First-principles data

[GGA-PBE] orthorhombic Mn-Fe compound Mn2Fe3 in Immm (remark: doubtful): volume per atom = 11 A^3/atom
[GGA-PBE] monoclinic indium oxide In2O3 in C2/m: volume per atom = 14 A^3/atom [experiment: In2O3 (R-3c): volume 12.61 Å³/atom (diffraction)]
[PET-MAD-S 1.6 (machine-learned potential)] orthorhombic zirconium titanium silicide ZrTiSi2 in Pmn2_1: volume per atom = 16 A^3/atom
[PET-OMat-S (machine-learned potential)] monoclinic Ta-W-Mo compound Ta2WMo2 in Cm: volume per atom = 17 A^3/atom
[non-SCC DFTB (tight binding)] alpha-cristobalite SiO2 in P41212: volume per atom = 14 A^3/atom [experiment: volume 14.27 Å³/atom (diffraction)]
[rigid-ion Morse (force field)] tetragonal Sn3GeO8 in I-42m: volume per atom = 11 A^3/atom
[PBE+D3(BJ)] Hf3S3Te2Se in P31m: volume per atom = 25 A^3/atom
[EAM (force field)] dhcp Al in P63/mmc: volume per atom = 17 A^3/atom [experiment: Al (Fm-3m): volume 16.60 Å³/atom (diffraction)]
[GGA-PBE] tetragonal molybdenum oxide MoO3 in P4/nmm: volume per atom = 15 A^3/atom [experiment: MoO3 (Pnma): volume 12.69 Å³/atom (diffraction)]
[rev-vdW-DF2] rhombohedral BN: volume per atom = 9 A^3/atom [experiment: BN (F-43m): volume 5.91 Å³/atom (diffraction)]
[PET-OMat-S (machine-learned potential)] rutile-type IrO2: volume per atom = 11 A^3/atom [experiment: volume 10.68 Å³/atom (diffraction)]
[GGA-PBE] K4AgAuSb2 in C2/m: volume per atom = 35 A^3/atom
[DFT-LDA] B1 ZrN: volume per atom = 12 A^3/atom [experiment: volume 11.99 Å³/atom (diffraction)]
[PBE+D3(BJ)] trigonal Bi2Sb4Te5Se in P3m1: volume per atom = 31 A^3/atom
[PET-OMAD-S (machine-learned potential)] rhombohedral WSiC2 in R3m: volume per atom = 11 A^3/atom
[PET-OMAD-S+D3(BJ) (machine-learned potential)] monoclinic NbS2Cl2 in C2/m: volume per atom = 20 A^3/atom [experiment: volume 21.75 Å³/atom (diffraction)]